Computed values

- Tl3AsSe3 (space group R3m), at 2 GPa: WC volume 26 Å³ per atom; vs experiment: Tl3AsSe3 (R3m) at ambient pressure: volume 28.50 Å³/atom (diffraction)
- ordered In₀.₅Ga₀.₂₅Al₀.₂₅Sb (space group Fmm2, #42), (001) in-plane biaxial strain of +1.5%: PBE volume 34 Å³ per atom
- TiC (space group P63mc): PBEsol volume 12 Å³ per atom; vs experiment: TiC (Fm-3m): volume 10.13 Å³/atom (diffraction)
- InTaN₂O (space group C2/m, #12), at 12 GPa: PBEsol volume 11 Å³ per atom
- RbN₂ (space group I4/mmm, #139), (100) in-plane biaxial strain of -1.5%: LDA volume 19 Å³ per atom
- pyrochlore Bi2Sn2O7 (space group Fd-3m), +1.5% biaxial strain in the (001) plane: PET-OMat-S (machine-learned potential) volume 14 Å³ per atom
- HfWO₅ (space group Pm, #6), (100) in-plane biaxial strain of +1.5%: SevenNet-0 (machine-learned potential) volume 15 Å³ per atom
- In5AlN6 (space group Cm), +1.5% uniaxial strain along [100]: LDA volume 14 Å³ per atom
- Hf₃P₂S₃ (space group P6̄2m, #189), (0001) in-plane biaxial strain of -1.5%: PBE volume 19 Å³ per atom
- ordered SrZr₀.₅Hf₀.₅O₃ (space group Amm2, #38): PET-MAD-S 1.6 (machine-learned potential) volume 14 Å³ per atom
- InGaNAs (space group R3m, #160), (0001) in-plane biaxial strain of -1.2%: PBE volume 19 Å³ per atom
- AlBN₂ (space group P3m1, #156): SevenNet-0 (machine-learned potential) volume 8 Å³ per atom
- NaCl-type SnS: PET-OMAD-S (machine-learned potential) volume 24 Å³ per atom; vs experiment: volume 24.39 Å³/atom (diffraction)
- LiCuTi4S8 (space group F-43m), -2% uniaxial strain along [111]: GFN1-xTB (tight binding) volume 17 Å³ per atom
- BaK₂S₂ (space group P3̄m1, #164): PET-OMAD-S+D3(BJ) (machine-learned potential) volume 30 Å³ per atom
- IrMn (space group P4/mmm), -1.2% biaxial strain in the (001) plane: LDA volume 12 Å³ per atom; vs experiment: unstrained IrMn (P4/mmm): volume 13.53 Å³/atom (diffraction)
- LiFeP (space group P4/nmm, #129): PBEsol volume 13 Å³ per atom
- NbRu₂Al (space group P4/mmm, #123), [100] axis strained uniaxially by -1.2%: PBE volume 15 Å³ per atom; vs experiment: unstrained NbRu2Al (Fm-3m): volume 14.43 Å³/atom (diffraction)
- bixbyite In₂O₃ (space group Ia3̄, #206): r2SCAN+D4 volume 13 Å³ per atom; vs experiment: volume 12.94 Å³/atom (diffraction)
- TiMo₃N₄ (space group P2/m, #10), (100) in-plane biaxial strain of -2.4%: PBEsol volume 9 Å³ per atom
- Cr₂MnSb₃ (space group P3̄m1, #164): SevenNet-l3i5 (machine-learned potential) volume 20 Å³ per atom
- InCuH₂O₂ (space group P4̄m2, #115), at 2 GPa: PBE+D3(BJ) volume 11 Å³ per atom
- ordered Sn₀.₅Ge₀.₅O₂ (space group Cmmm, #65), (010) in-plane biaxial strain of -1.5%: CHGNet 0.3.0 (machine-learned potential) volume 11 Å³ per atom
- MoSiC₂ (space group R3m, #160): PBEsol volume 11 Å³ per atom
- TaMoCo6 (space group P4/mmm): PET-OMat-S (machine-learned potential) volume 12 Å³ per atom
- Mn₃Au₂Al (space group Fd3̄m, #227): PBE volume 17 Å³ per atom
- 24R-SiC, (0001) in-plane biaxial strain of +3%: Tersoff (force field) volume 11 Å³ per atom; vs experiment: unstrained SiC (24-layer polytype, R3m): volume 10.37 Å³/atom (diffraction)
- ordered Sn₀.₁₂₅Si₀.₈₇₅ (space group P2₁/m, #11), [001] axis strained uniaxially by +1.6%: GFN1-xTB (tight binding) volume 23 Å³ per atom
- rock-salt ZrN: LAK volume 12 Å³ per atom; vs experiment: volume 11.99 Å³/atom (diffraction)
- B11 TiAg (space group P4/nmm, #129), (001) in-plane biaxial strain of +0.75%: PET-OMAD-S (machine-learned potential) volume 17 Å³ per atom; vs experiment: unstrained TiAg (P4/mmm): volume 17.17 Å³/atom (diffraction)
- Cr₃CoPdNi (space group P4mm, #99): PET-OMat-S (machine-learned potential) volume 13 Å³ per atom
- MoZrSe₄ (space group P6̄m2, #187), (0001) in-plane biaxial strain of -1%: GFN1-xTB (tight binding) (remark: doubtful: it relaxed to a cell whose proportions differ from the given one's by over 8%) volume 22 Å³ per atom